DFT results

Compound, Space group, System, Functional, Remark, Result, observed
Al2Cu3Ni2Nb, P3m1, -, r²SCAN, -, V/N 13 Å³/atom, -
AlCrF6, R-3, -, PBEsol+SOC, -, net spin moment 0.4 μB/atom, -
CoCs5SO2, P4/mmm, -, PBEsol+SOC, -, net spin moment 0.2 μB/atom, -
Be2Zn5Se2Te5, R3m, -, PBEsol, -, formation energy -0.4 eV atom⁻¹, -
Fe3TiY2Ge4, C222, on the lattice of Y2MnFe3Ge4, PBEsol, -, DOS within ~0.2 eV of E_F 0.704 states/eV per atom; degree of spin polarisation around E_F -23.21 %; largest single-site spin moment (m_max) 1.665 Bohr magnetons, -
Y2MgTe4, R-3m, on the lattice of MgBi2Te4, PET-MAD-S 1.6+D3(BJ) (machine-learned potential), -, G_H 17.02 GPa; E_Hill 42.47 GPa; single-crystal elastic constant C11 68.64 GPa; single-crystal elastic constant C12 16.58 GPa; single-crystal elastic constant C13 13.03 GPa; single-crystal elastic constant C33 39.74 GPa, -
CuLa3, Pnma, -, PET-OMat-S (machine-learned potential), -, V/N 31 Å³/atom, -
AlTi3Ni3Ru, R3m, -, SevenNet-0 (machine-learned potential), -, V/N 14 Å³/atom, -
Zn2PN3, Cmc21, -, r²SCAN, -, CBM effective mass 0.33 m_e, -
Nb2Mn3Au, P63/mmc, -, HSE06, -, V/N 14 Å³/atom, -
In2MgSiN4, I-42m, +0.8% biaxial strain in the (001) plane, HSE06, -, calculated band gap 2.5 eV, -
Ti6Sc2N, P-3m1, -, r²SCAN, -, crystallographic density D_x 4.185 g/cm^3; average distance from each atom to its closest neighbor 2.270 Å; a 6.125 Å; c lattice constant 4.777 Å; ⟨d⟩ from the Sc site to its 12 NNs 3.041 Å, -
Fe2CaSi2, I4/mmm, -3% uniaxial strain along [001], HSE06, doubtful, strain energy -182.2 meV per atom; uniaxial tensile stress (negative in compression) -8.943 GPa, -
SrGeF6, R-3m, -, RPA@r2SCAN, -, formation energy -3.3 eV atom⁻¹, -
RuCsO3, R-3m, -, r²SCAN, doubtful, c lattice constant 20.13 Å, -
PdSr5, P4/mmm, -, PBEsol, without LO-TO splitting, highest phonon wavenumber at q = 0 (without LO–TO splitting) 135 cm⁻¹, -
CrMnB8, P2/m, -, SCAN, -, calculated band gap 0.0 eV, -
AuFe2Y3, P4/mmm, -, PBEsol+DMFT, doubtful: the cell's symmetry or starting geometry may have kept it from a lower structure, maximum long-time d-shell magnetic moment in the paramagnetic phase 1.545 Bohr magnetons; quasiparticle mass renormalisation 3.087, -
GaFe4Ti3, P4/mmm, +3% biaxial strain in the (001) plane, r²SCAN, -, perpendicular strain ε_⊥ along the (001) normal -1.579 %, -
TiWCSi, R3m, -2.4% biaxial strain in the (0001) plane, r²SCAN, -, V/N 13 Å³/atom, -
Mn2B, I4/mcm, +1.5% uniaxial strain along [100], AM05, -, DOS within ~0.2 eV of E_F 0.797 states/eV per atom, -
TiCoSi, Pnma, "-2.4% biaxial strain in the (001) plane, other dimensions held", PBEsol, -, DOS within ~0.4 eV of E_F 0.747 states/eV per atom; strain energy 21.75 meV per atom; mean in-plane normal stress in the tension-positive convention -11.81 GPa, -
TaRuNi2O6, R3, -, PBEsol, -, DOS within ~0.2 eV of E_F 0.575 states/eV per atom; degree of spin polarisation around E_F -81.48 %; largest single-site spin moment (m_max) 1.369 Bohr magnetons, -
C10H6N2O4, P-1, at 3 GPa, rVV10, -, V/N 9 Å³/atom, C10H6N2O4 (P-1) at ambient pressure: volume 10.78 Å³/atom (diffraction)